First-principles data

carbon tetrafluoride (Cmc21), at 2 GPa / HSE06+D3 / lattice constant a: 7.038 Å / lattice constant b: 7.446 Å / lattice constant c: 4.404 Å / density: 2.533 g/cm³ / mean distance to the nearest neighbour: 1.323 Å / shortest distance from C to its first shell of neighbours: 1.321 Å
Mn2Mo2Cr3Ru (Pmmm), at 9 GPa / PBEsol / lattice constant a: 2.935 Å / lattice constant b: 4.068 Å / lattice constant c: 8.189 Å / density: 9.491 g/cm³ / mean distance to the nearest neighbour: 2.483 Å / shortest distance from Mn to its first shell of neighbours: 2.497 Å
Mn2PdAu3 (Cmmm) / PBEsol / lattice constant a: 3.954 Å / lattice constant b: 12.03 Å / lattice constant c: 3.920 Å / density: 14.38 g/cm³ / mean distance to the nearest neighbour: 2.784 Å
ScAgSnS4 (Imma) / HSE06 / lattice constant a: 7.595 Å / lattice constant b: 7.626 Å / lattice constant c: 10.78 Å / density: 4.252 g/cm³ / mean distance to the nearest neighbour: 2.534 Å
Co2Ni2Cu3 (Imm2) / r2SCAN / lattice constant a: 2.469 Å / lattice constant b: 3.645 Å / lattice constant c: 17.15 Å / density: 9.162 g/cm³ / mean distance to the nearest neighbour: 2.441 Å / shortest distance from Cu to its first shell of neighbours: 2.425 Å
MnCo3 (P63/mmc), -2% biaxial strain in the (0001) plane / PBEsol / lattice constant a: 4.767 Å / lattice constant c: 3.941 Å / density: 9.925 g/cm³ / mean distance to the nearest neighbour: 2.376 Å / shortest distance from Mn to its first shell of neighbours: 2.383 Å / longest distance from Mn to its first shell of neighbours: 2.400 Å
Sc8Fe3RuPd4 (I4/mmm), at 12 GPa / r2SCAN / lattice constant a: 6.263 Å / lattice constant c: 12.46 Å / density: 7.163 g/cm³ / mean distance to the nearest neighbour: 2.668 Å / shortest distance from Sc to its first shell of neighbours: 2.632 Å / longest distance from Sc to its first shell of neighbours: 3.312 Å
NaHgSe (C2/m), -1% [001] uniaxial strain / PBEsol / lattice constant a: 7.350 Å / lattice constant b: 5.373 Å / lattice constant c: 8.323 Å / density: 6.126 g/cm³ / mean distance to the nearest neighbour: 2.631 Å / shortest distance from Hg to its first shell of neighbours: 2.510 Å
C14H18Au2Cl4N2 (C2/m) / HSE06+D3 / lattice constant a: 17.62 Å / lattice constant b: 6.800 Å / lattice constant c: 8.145 Å / density: 2.718 g/cm³ / mean distance to the nearest neighbour: 1.300 Å / β of the conventional cell: 110.1 °; vs expt.: a = 17.773, b = 6.84, c = 8.373 Å (single crystal, 298 K, single-crystal X-ray diffraction, on the paper's own axes)
Ti2Cu3 (P4/nmm), ε_biax = +2.4% in the (001) plane / r2SCAN / lattice constant a: 3.193 Å / lattice constant c: 13.64 Å / density: 6.841 g/cm³ / mean distance to the nearest neighbour: 2.601 Å / shortest distance from Cu to its first shell of neighbours: 2.573 Å / longest distance from Cu to its first shell of neighbours: 3.193 Å; vs expt.: unstrained Ti2Cu3 (tetragonal, P4/nmm): a = 3.13, c = 13.95 Å
Au3Ag2Zn (Cmmm), -1.5% [100] uniaxial strain / r2SCAN / lattice constant a: 4.065 Å / density: 14.32 g/cm³ / mean distance to the nearest neighbour: 2.803 Å / shortest distance from Ag to its first shell of neighbours: 2.815 Å / longest distance from Ag to its first shell of neighbours: 3.004 Å / mean transverse strain: 0.720 %
Pb2Mg3S4Se (R3m) / r2SCAN / lattice constant a: 4.123 Å / lattice constant c: 56.24 Å / density: 4.180 g/cm³ / mean distance to the nearest neighbour: 2.573 Å
wurtzite-derived Mg2PN3, -1.2% [010] uniaxial strain / HSE06 / lattice constant a: 9.727 Å / lattice constant b: 5.574 Å / lattice constant c: 4.718 Å / density: 3.158 g/cm³ / mean distance to the nearest neighbour: 1.771 Å / shortest distance from P to its first shell of neighbours: 1.609 Å; vs expt.: Mg2PN3 (Cmc21): a = 9.705 Å (powder X-ray diffraction, on the paper's own axes)
Hg4Zn2S3Te3 (P3m1), at 3 GPa / r2SCAN / lattice constant a: 4.237 Å / lattice constant c: 20.78 Å / density: 7.259 g/cm³ / mean distance to the nearest neighbour: 2.482 Å
C7H5Br2NO2 (P-1), +1.5% [001] uniaxial strain / r²SCAN+D3(BJ) / lattice constant a: 4.241 Å / lattice constant b: 8.676 Å / lattice constant c: 11.87 Å / density: 2.385 g/cm³ / mean distance to the nearest neighbour: 1.238 Å / shortest distance from Br to its first shell of neighbours: 1.891 Å; vs expt.: C7H5Br2NO2 (P-1): a = 4.259, b = 8.674, c = 12.083 Å (single crystal, 293 K, single-crystal X-ray diffraction, on the paper's own axes)
Cu2GaAlS4 (Fmm2) / HSE06 / lattice constant a: 7.432 Å / lattice constant b: 7.428 Å / lattice constant c: 10.85 Å / density: 3.905 g/cm³ / mean distance to the nearest neighbour: 2.286 Å
Sc2Pt8As (P4/mmm) / r2SCAN / lattice constant a: 3.987 Å / lattice constant c: 11.14 Å / density: 16.18 g/cm³ / mean distance to the nearest neighbour: 2.691 Å
strontium orthostannate (P42/ncm), -0.5% [001] uniaxial strain / HSE06 / lattice constant a: 5.794 Å / lattice constant c: 12.41 Å / density: 5.709 g/cm³ / mean distance to the nearest neighbour: 2.153 Å / shortest distance from Sn to its first shell of neighbours: 2.045 Å / longest distance from Sn to its first shell of neighbours: 2.076 Å
Co2Ga2Se5 (P-3m1), at 3 GPa / rVV10 / lattice constant a: 3.718 Å / lattice constant c: 15.27 Å / density: 5.924 g/cm³ / mean distance to the nearest neighbour: 2.435 Å / shortest distance from Co to its first shell of neighbours: 2.383 Å / longest distance from Co to its first shell of neighbours: 2.629 Å
ZrRh4Ga3 (R-3m), -1% biaxial strain in the (0001) plane / r2SCAN / lattice constant a: 4.315 Å / lattice constant c: 21.49 Å / density: 10.24 g/cm³ / mean distance to the nearest neighbour: 2.587 Å / shortest distance from Zr to its first shell of neighbours: 2.709 Å / longest distance from Zr to its first shell of neighbours: 3.061 Å
In2Ga2Te3S3 (Cm) / r²SCAN+D3(BJ) / lattice constant a: 20.53 Å / lattice constant b: 3.975 Å / lattice constant c: 6.674 Å / density: 5.216 g/cm³ / mean distance to the nearest neighbour: 2.487 Å / β of the conventional cell: 97.49 °
Y2Pt (Pnma) / r2SCAN / lattice constant a: 7.155 Å / lattice constant b: 4.790 Å / lattice constant c: 8.820 Å / density: 8.194 g/cm³ / mean distance to the nearest neighbour: 2.838 Å / shortest distance from Y to its first shell of neighbours: 2.821 Å
HfZrSi2C4 (P3m1), +3% biaxial strain in the (0001) plane / r2SCAN / lattice constant a: 3.427 Å / lattice constant c: 10.83 Å / density: 5.638 g/cm³ / mean distance to the nearest neighbour: 1.989 Å / shortest distance from Zr to its first shell of neighbours: 2.128 Å / longest distance from Zr to its first shell of neighbours: 2.217 Å
Zr5FeZn4 (P4/mmm) / PBEsol / lattice constant a: 3.253 Å / lattice constant c: 16.44 Å / density: 7.386 g/cm³ / mean distance to the nearest neighbour: 2.814 Å